Task: estimate the r2SCAN result for half-Heusler HfRhSb.
Answer: volume 20.5 Å^3/atom

Task: estimate the r2SCAN result for cubic MgPt3 (Pm-3m, No. 221).
Answer: volume 15.2 Å^3/atom
In experiments on MgPt3 (P4/mmm), the volume is 14.00 Å³/atom (diffraction).

Task: estimate the r2SCAN result for monoclinic LaBi3S6 (P21/m, No. 11).
Answer: optical dielectric constant 9.56

Q: What does r2SCAN+rVV10 give for rhombohedral Au5Ga4Sb3 (R-3m, No. 166)?
A: The volume is 21.2 Å^3/atom.

Q: What does r2SCAN give for tetragonal Na2PdCl4 (I4/m, No. 87) (spin-unpolarized)?
A: The calculated bandgap energy is 1.81 eV.

Task: estimate the r2SCAN result for Rb2ZrO3 (Cmc21).
Answer: effective hole mass m_h* along the direction of largest mass 36.99 m_0, splitting between the top two valence bands at the VBM 0.19 eV, minimum energy separation to the next conduction band for states near the CBM 0.91 eV and closest approach in energy of the top valence band to the next lower band around the VBM 0.02 eV

Task: estimate the r2SCAN+rVV10 result for cubic Rb3SbCl6 (Fm-3m, No. 225).
Answer: nuclear quadrupole coupling constant (NQCC) of ¹²¹Sb 0.00 mm/s

Q: What does r2SCAN give for rhombohedral RbI2Cl (R3m, No. 160)?
A: The r2SCAN electronic dielectric constant is 3.71.

Q: What does r2SCAN give for LaCuTeSe (P3m1)?
A: The mass per unit volume is 6.00 g/cm^3 and the E_coh is 4.49 eV/atom.

Q: What does r2SCAN give for tetragonal Cu2MoTe4 (I-42m, No. 121)?
A: The volume is 29.0 Å^3/atom.

Q: What does r2SCAN give for TaOs (P4/mmm)?
A: The calculated bandgap energy is 0.00 eV.
Experimentally, TaOs (phase not stated) has a band gap of 0 eV (a metal, no gap).

Task: estimate the r2SCAN result for Na2AgBi (R3m).
Answer: volume 26.0 Å^3/atom

Q: What does PBEsol give for tetragonal TiNbCu2Ga4 (I4/mmm, No. 139)?
A: The square-wire resistivity ρ (w = 8 nm, T = 300 K) is 24.6 micro-ohm cm.

Q: What does r2SCAN, from the Fermi surface give for tetragonal HfTaTe (P4/nmm, No. 129)?
A: The ⟨ω_p⟩ is 3.04 eV.

Task: estimate the r2SCAN+rVV10 result for orthorhombic CuAuI2 (Cccm, No. 66).
Answer: static dielectric constant κ 5.9

Q: What does optB86b-vdW give for SrY2S2F4 (I4mm)?
A: The calculated minimum direct band gap is 1.00 eV.

Q: What does r2SCAN+rVV10 give for tetragonal RbBa2BiO (P4/mmm, No. 123)?
A: The volume is 32.1 Å^3/atom.

Task: estimate the r2SCAN result for half-Heusler LiCdAs (F-43m, No. 216).
Answer: ΔE_f -0.59 eV/atom

Q: What does r2SCAN give for hexagonal PrPdP (P63/mmc, No. 194) (remark: 4f moments left out)?
A: The total magnetic moment per atom is 0.00 μ_B/atom.

Task: estimate the r2SCAN+rVV10 result for CaSiP2 (I-42d).
Answer: mass per unit volume 2.53 g/cm^3 and E_coh 4.33 eV/atom

Task: estimate the r2SCAN result for CsWF7 (R3).
Answer: total magnetic moment per atom 0.00 μ_B/atom

Task: estimate the r2SCAN+rVV10 result for orthorhombic SrSnS3 (Pnma, No. 62).
Answer: total magnetic moment per atom 0.00 μ_B/atom

Task: estimate the r2SCAN+rVV10 result for orthorhombic CrAsS (Pmn21, No. 31).
Answer: effective hole mass m_h* along the direction of largest mass 1.50 m_0, splitting between the top two valence bands at the VBM 1.08 eV, minimum energy separation to the next conduction band for states near the CBM 0.00 eV and closest approach in energy of the top valence band to the next lower band around the VBM 0.35 eV

Q: What does r2SCAN give for rhombohedral Sr4Pt4GeP3 (R3, No. 146)?
A: The ΔE_f is -1.19 eV/atom.